Simulation summary

At the DFT-PBEsol level, GeTiO$_{4}$ (space group P$\bar{3}$m1) (uniaxial strain ε = +1.5% along [11$\bar{2}$0]) shows a cell volume per atom of 22.7 Å3/atom. According to DFT-r2SCAN, MgNaBO$_{3}$ (space group C2/c) (remark: doubtful) has a directional harmonic mean hole mass ⟨1/m$_{h}$*⟩⁻¹ of 1.619 m_e. According to DFT-PBEsol, GaAl2PAs2 (space group P3m1) (at 1.5 GPa) has a unit cell dimension a of 3.936 Å, a lattice constant c of 9.647 Å, a density of 3.907 g cm⁻³, an average nearest-neighbor distance of 2.393 Å, a shortest P–neighbor distance in the first coordination shell of 2.349 Å and a maximum first-shell bond length around phosphorus of 2.386 Å. At the PBE+D3(BJ) level, SnGeS$_{2}$Se$_{2}$ (space group P$\bar{3}$m1) shows a formation energy per atom of -0.34 eV per atom. According to MACE-MPA-0 (machine-learned potential), Lu2Ge2O7 (space group Fd-3m) (on the lattice of Lu2Zr2O7) has a bulk modulus of 80 GPa. According to DFT (LDA), Tl$_{3}$AsSe$_{2}$S (space group Cm) has a calculated lowest direct band-gap energy E$_{dir}$ of 0.279 eV. According to DFT-PBE, sinoite (Si$_{2}$N$_{2}$O) (uniaxial strain ε = -2% along [100]) has a calculated energy band gap of 5.47 eV. At the PET-OMat-S (machine-learned potential) level, RbN$_{2}$ (space group I4/mmm) (+1.5% (100) biaxial strain, out-of-plane dimension fixed) shows a minimum optical phonon frequency ω$_{min}$ at the Γ point (imaginary modes negative) of 132.9 cm-1. At the DFT-PBE level, In$_{5}$P$_{2}$Sb$_{3}$ (space group I$\bar{4}$m2) shows a density of 5.162 g cm⁻³, an average nearest-neighbor distance of 2.722 Å, a unit cell dimension a of 4.498 Å, a lattice constant c of 31.84 Å and an average distance from the P site to its 4 nearest neighbors of 2.650 Å. According to MACE-MPA-0 (machine-learned potential), ZrHfAl$_{4}$C$_{5}$ (space group R3m) (biaxially strained by +1.6% in the (0001) plane) has an energy relative to the unstrained structure of 7.865 meV/atom and a mean in-plane stress (negative in compression) of 6.200 GPa. According to DFT (LDA), GaS (space group Fm$\bar{3}$m) has a bulk modulus of 78 GPa. Experimentally, GaS (P63/mmc) has a bulk modulus of 37 GPa. According to SevenNet-0 (machine-learned potential), RuZrSr$_{2}$O$_{6}$ (space group C2/m) has a minimum optical phonon frequency ω$_{min}$ at the Γ point (imaginary modes negative) of 55.59 cm-1. At the MACE-MPA-0 (machine-learned potential) level, SnSi2O6 (space group C2) (-0.5% uniaxial strain along [100]) shows a cell volume per atom of 14.9 Å3/atom. According to DFT-PBEsol, wurtzite CdTe (space group P6$_{3}$mc) has a density of 5.831 g cm⁻³, an average nearest-neighbor distance of 2.809 Å, a unit cell dimension a of 4.583 Å, a lattice constant c of 7.516 Å and an average distance from the Cd site to its 4 nearest neighbors of 2.810 Å. Experimentally, it has a density of 5.9 g/cm³ (wurtzite, 300 K) and a = 4.57, c = 7.47 Å. According to DFT-r2SCAN, a sheet of Sb2SeTe2 (remark: doubtful) has an EA of 4.61 eV. At the DFT (LDA) level, Al4Ga3As7 (space group R3m) (+2.25% shear strain between [1-100] and [0001]) shows a calculated energy band gap of 0.58 eV. According to GFN1-xTB (tight binding), MoSi3C4 (space group Cm) (-3% uniaxial strain along [001]) (remark: doubtful: the average over energy may be far from the value at the Fermi level itself, and can even change the other way) has a N(E) within ~0.4 eV of E$_{F}$ of 0.206 states/eV per atom. At the DFT-PBEsol level, Mn$_{2}$SrAs$_{2}$ (space group P$\bar{3}$m1) (spin-restricted) shows a cell volume per atom of 18.7 Å3/atom. At the rVV10 level, Pb2SSe (space group P4/nmm) shows a minimum optical phonon frequency ω$_{min}$ at the Γ point (imaginary modes negative) of 16.68 cm-1. At the PBE+D3(BJ) level, Hf$_{4}$S$_{7}$Se (space group P3m1) (remark: doubtful) shows a relative permittivity ε$_{r}$ (electronic contribution, averaged over directions) of 9.495 and an isotropically averaged refractive index n(λ → ∞) of 3.081. At the r2SCAN+rVV10 level, InTlS$_{3}$ (space group R3m) (biaxially strained by +1% in the (0001) plane) (remark: doubtful: the gap is so narrow that the bands may be crossed or inverted) shows a calculated energy band gap of 0.12 eV. At the DFT-r2SCAN level, Sn3ZnS4 (space group P3m1) shows a cell volume per atom of 30.6 Å3/atom. At the DFT (LDA) level, 2H-WSe2 (space group P63/mmc) (+1.5% biaxial strain in the (0001) plane) shows an effective mass of electrons of 0.50 m_e. According to r2SCAN+D3(BJ)-ATM, α-SnO (space group P4/nmm) (biaxially strained by +1.5% in the (001) plane) has a cell volume per atom of 17.7 Å3/atom. When unstrained SnO (P4/nmm) is measured, the volume is 18.13 Å³/atom (296 K, diffraction).